r2SCAN meta-GGA run on trigonal Ba₃N₂ (P3̄m1, trigonal) (remark: the magnetic order is undecided) finished: net magnetization = 0.1 μB/atom
r2SCAN+rVV10 run on monoclinic Cs₃FeO₃ (C2/m, monoclinic) finished: maximum local magnetic moment = 3.52 Bohr magnetons, J_s = 0.00 T, magnetic energy difference ΔE = E_other − E_FM (lowest-energy other order) = -79 meV per magnetic atom
r2SCAN meta-GGA run on orthorhombic IIn (Cmcm, orthorhombic) finished: r2SCAN high-frequency relative permittivity = 9.10 [expt.: electronic permittivity = 7.7]
r2SCAN meta-GGA run on rhombohedral AsLu₄P₃ (R3̄m, rhombohedral) finished: net magnetization = 0.0 μB/atom
r2SCAN+rVV10 run on monoclinic Ga2S3 (Cc) finished: average volume per atom = 21 Å3/atom [expt.: volume = 21.34 Å³/atom (294 K, diffraction)]
DFT (PBE) run on orthorhombic CFe₂PrSi (Cmcm, orthorhombic), without spin polarization finished: crystallographic density D_x = 6.90 g cm⁻³, DOS at the Fermi level = 0.87 per eV per atom
r2SCAN meta-GGA run on tetragonal Na₄S₄Sn (P4̄2₁c, tetragonal) finished: formation enthalpy = -1.1 eV per atom
HSE06 hybrid DFT run on orthorhombic As₂S (I2₁2₁2₁, orthorhombic) finished: computed lowest direct bandgap = 1.26 eV
DD-r2SCANH with spin-orbit coupling run on monoclinic B₂BaF₂O₃ (P2₁, monoclinic) finished: offset of the lowest direct gap above the band gap computed with DD-r²SCANH = 0.26 eV
r2SCAN+U run on tetragonal AgCoCs₂F₆ (I4/mmm, tetragonal) finished: net magnetization = 0.0 μB/atom
r2SCAN+rVV10 run on AgTcCl6 (C2/c) finished: computed E_gap = 0.0 eV
DFT (PBEsol) run on cubic BHMg₂Ni₆ (Fm3̄m, cubic) finished: net magnetization = 0.0 μB/atom
r2SCAN+U run on FeTiO3 (P-31c) finished: average volume per atom = 11 Å3/atom [expt.: FeTiO3 (R-3): volume = 10.53 Å³/atom (diffraction)]
r2SCAN+U run on monoclinic FeO (P2₁/m, monoclinic) finished: maximum local magnetic moment = 3.30 Bohr magnetons, J_s = 0.00 T, magnetic energy difference ΔE = E_other − E_FM (lowest-energy other order) = -75 meV per magnetic atom [expt.: FeO (Fm-3m): ordered moment = 4.03 μB (for Fe, for the composition Fe₀.₉₉O, at 8 K, by neutron diffraction, on a powder)]
r2SCAN+U run on trigonal Fr₂MnO₆Te (P3̄m1, trigonal) finished: formation enthalpy = -1.6 eV per atom
DFT (PBE) run on RbScOF2 (I4/mmm) finished: formation enthalpy = -3.3 eV per atom